Task: estimate the revPBE+D3(BJ) result for a (010) film of Ba2AlAs (about 8 Å thick (on the ordered crystal's own axes), with Sn for the outermost Al).
Answer: theoretical band gap 0.00 eV

Task: estimate the HSE06@PBE result for a 2D sheet of hexagonal ordered InSe₀.₅S₀.₅ (space group P6₃mc) (3L).
Answer: theoretical band gap 1.60 eV

Q: What does HSEsol give for monoclinic lead cadmium selenide Pb₃Cd₂Se₅ (space group C2/m)?
A: The theoretical band gap is 0.98 eV.

Task: estimate the HSE06@PBE result for the (001) surface of Na2CdSnS4 (space group I-42m) (16.4 Å film).
Answer: theoretical band gap 1.51 eV

Task: estimate the DFT-r2SCAN result for TiP-type HfP.
Answer: theoretical band gap 0.00 eV

Q: What does AM05 give for a 2D sheet of ordered Hf₀.₅Ti₀.₅Te₀.₅Se₁.₅?
A: The theoretical band gap is 0.00 eV.

Q: What does DFT (LDA) give for trigonal Ge₂Sb₂Se₅ (space group P3̄m1) (remark: doubtful: the gap is so narrow that the bands may be crossed or inverted)?
A: The theoretical band gap is 0.14 eV.

Q: What does HSE06@PBE give for GaBN2 (space group P3m1)?
A: The theoretical band gap is 4.81 eV.

Q: What does HSE06@PBE give for a 2D sheet of alpha-SnSe (space group Pnma) (4L)?
A: The theoretical band gap is 1.10 eV.
In the lab, SnSe (alpha phase, Pnma) shows a band gap of 1.4 eV (few layers, film, 6 layers, 4.2 K, scanning tunneling spectroscopy).

Q: What does HSE06@PBE give for rock salt MgSe(0 0 1) surface (13.6 Å slab)?
A: The theoretical band gap is 2.71 eV.
In the lab, bulk MgSe (zincblende, F-43m) shows a band gap of 4.0 eV.

Q: What does DFT-PBEsol give for VRh2Sn (space group I4/mmm)?
A: The theoretical band gap is 0.00 eV.

Q: What does DFT-HSE06 give for orthorhombic YScAlInN₄ (space group Pmm2)?
A: The theoretical band gap is 2.55 eV.

Q: What does DFT-PBE give for α-Fe(0 0 1) surface (7.0 Å slab)?
A: The theoretical band gap is 0.00 eV.
Measurements on bulk Fe (Im-3m) find a band gap of 0 eV (a metal, no gap).

Q: What does HSE06@PBE give for monoclinic Rb₂N₂O₃Se₂S (space group Pm)?
A: The theoretical band gap is 2.00 eV.

Task: estimate the DFT-HSE06 result for rhombohedral ordered Mg₂TiSi₀.₅Ge₀.₅O₆ (space group R3).
Answer: theoretical band gap 4.93 eV

Task: estimate the DFT-PBE result for hexagonal intermetallic MoSn₂ (space group P6₂22).
Answer: theoretical band gap 0.21 eV